DFT results

crystal	symmetry	system	functional	calculated band-gap energy [eV]	experimental value
Cu3 S2 Se2 Ta1	Cmm2	+2% biaxial strain in the (001) plane	PBE0	3.35	-
Ge2 Hf1 Nb1	R$\bar{3}$m	-	LDA (VWN)	0.00	-
Hf2SSe3	P3m1	+2% biaxial strain in the (0001) plane	PBE+D3(BJ)	0.53	unstrained Hf2SSe3 (alloy, P-3m1): band gap 1.35 eV (300 K, optical absorption edge)
Hf1 N2 Zr1	Amm2	-	rSCAN	0.00	-
O5 Sn1 W1	Pmn2$_1$	-	vdW-DF2	0.86	-
Al3AsSb2	P3m1	-	DFT-PBEsol	0.28	-
As1 Fe2 I1 Zr2	R3m	+3.6% shear strain between [1-100] and [0001]	DFT-PBE	0.53	-
wurtzite zinc telluride	P6$_3$mc	-	GW (G0W0 from PBE)	2.27	ZnTe (P63mc): band gap 2.3 eV (nanostructure, micro-photoluminescence of single nanowires at room temperature)
TiW4	Fmmm	-	DFT-PBE	0.00	-
HfZrO4	P-4m2	+0.8% biaxial strain in the (001) plane	GW (G0W0 from LDA)	5.97	-
Bi2 La1 O6 Sc1	R3	-	hybrid DFT (HSE06)	4.11	-
HfTaC2	P4/mmm	at 5 GPa	DFT-PBEsol	0.00	-
HfTiO$_4$ (hafnium titanate)	P$\bar{4}$m2	-	BLYP	2.35	HfTiO4 (orthorhombic, Pbcn): optical gap 3.42 eV (film, as deposited, indirect allowed transition, XPS Hf:Ti 0.48:0.52, optical absorption)
Cd4BeSe2Te3	Imm2	-	DFT-PBEsol	0.66	-
Be1 Ca1 S4	P2$_1$/c	-	DFT-PBE	1.89	-
Fe2 Mn1 Pd4 Pt5	Pmm2	+2% uniaxial strain along [010]	DFT-PBEsol	0.00	-
N2 Pb1 Zr1	P3m1	at 4.5 GPa	HSEsol	1.10	-
Ba1 Mn1 Sb2	I4/mmm	-	AM05	0.00	-
Ca1 Ce1 O6 Ru2	R32	at 2 GPa	PBEsol+U	0.00	-
Bi1 Sb1 Se1 Te2	Imm2	+0.75% uniaxial strain along [100]	DFT-PBE	0.00	-
Ca1 Cu1 O12 V4	P$\bar{1}$	+1.5% biaxial strain in the (001) plane	DFT-PBE	0.68	-
Se1 Te2 Zn3	I$\bar{4}$m2	-	hybrid DFT (HSE06)	2.11	-
ScGe2SbTe5	P3m1	+1% uniaxial strain along [1-100]	DFT (LDA)	0.38	-
Al2 Bi1 O6 Sc1	R3	-	hybrid DFT (HSE06)	3.78	-
Cu1 I1 Li2 S3 Te1	Cm	+2% biaxial strain in the (010) plane	DFT-PBEsol	0.94	-
wurtzite cadmium(II) sulfide	P6$_3$mc	-	hybrid DFT (HSE06)	2.27	band gap 2.4 eV (bulk)
thortveitite-type magnesium pyroarsenate	-	-1% uniaxial strain along [100]	DFT (r2SCAN)	4.18	-
Au2 Tl1 Y1	Fm$\bar{3}$m	at 1 GPa	DFT (r2SCAN)	0.00	-
C3 Ge1 Si4	P$\bar{4}$3m	-	MS2	0.00	-
matlockite (PbFCl)	-	at 1 GPa	DFT-PBE	3.48	PbFCl (P4/nmm) at ambient pressure: optical gap 4.59 eV (single crystal, transmission edge)
Ca2BiNbO6	Amm2	-	HSE06@PBE	4.33	-
Al3P2As	P3m1	-1.5% uniaxial strain along [0001]	PBE0	2.81	-